Q: What does PBE give for tetragonal Al2Cu (P4/mmm)?
A: The average volume per atom is 16 Å3/atom.
In the lab, Al2Cu (I4/mcm) shows a volume of 14.96 Å³/atom (diffraction).

Task: estimate the GFN1-xTB (tight binding) result for trigonal ordered Ge0.625Si0.375 (P3m1).
Answer: average volume per atom 23 Å3/atom

Q: What does PBEsol give for AgAlSeS (I212121)?
A: The average volume per atom is 22 Å3/atom.

Task: estimate the PBE result for trigonal AlGaInP3 (P3m1).
Answer: average volume per atom 23 Å3/atom

Q: What does MACE-MPA-0+D3(BJ) (machine-learned potential) give for trigonal ordered Mg0.75Zn0.25O (P3m1)?
A: The average volume per atom is 12 Å3/atom.

Q: What does SevenNet-l3i5 (machine-learned potential) give for rhombohedral Fe3Ge2Mn3 (R-3m)?
A: The average volume per atom is 12 Å3/atom.

Q: What does PBE give for TiSi2O6 (C222) (at 3 GPa)?
A: The average volume per atom is 16 Å3/atom.

Q: What does r²SCAN give for rhombohedral ordered Sc0.75Al0.25N (R-3m)?
A: The average volume per atom is 11 Å3/atom.

Task: estimate the PET-OMAD-S (machine-learned potential) result for trigonal ordered Si1.5Ge0.5C (P3m1).
Answer: average volume per atom 13 Å3/atom

Task: estimate the PBEsol result for Co5Cu3 (Fmm2) (-0.5% biaxial strain in the (010) plane).
Answer: average volume per atom 11 Å3/atom

Q: What does r²SCAN give for tetragonal PtTl2 (I4/mcm)?
A: The average volume per atom is 23 Å3/atom.
When it is measured, the volume is 21.58 Å³/atom (diffraction).

Task: estimate the LDA result for orthorhombic PdPtSi2 (Pmn21) (+0.8% equibiaxial strain in (001)).
Answer: average volume per atom 15 Å3/atom

Q: What does PET-OMat-S (machine-learned potential) give for orthorhombic CuNiPdSn (Pmm2)?
A: The average volume per atom is 15 Å3/atom.

Q: What does CHGNet 0.3.0+D3(BJ) (machine-learned potential) give for hexagonal ordered Ge0.5Si0.5O2 (P63) (-1% equibiaxial strain in (0001))?
A: The average volume per atom is 16 Å3/atom.

Q: What does PBEsol give for hexagonal LaLi3Mn2 (P6/mmm) (+2.4% uniaxial strain parallel to [1-100])?
A: The average volume per atom is 19 Å3/atom.

Task: estimate the SevenNet-0+D3(BJ) (machine-learned potential) result for Tl2Ga2Se3Te (P3m1).
Answer: average volume per atom 29 Å3/atom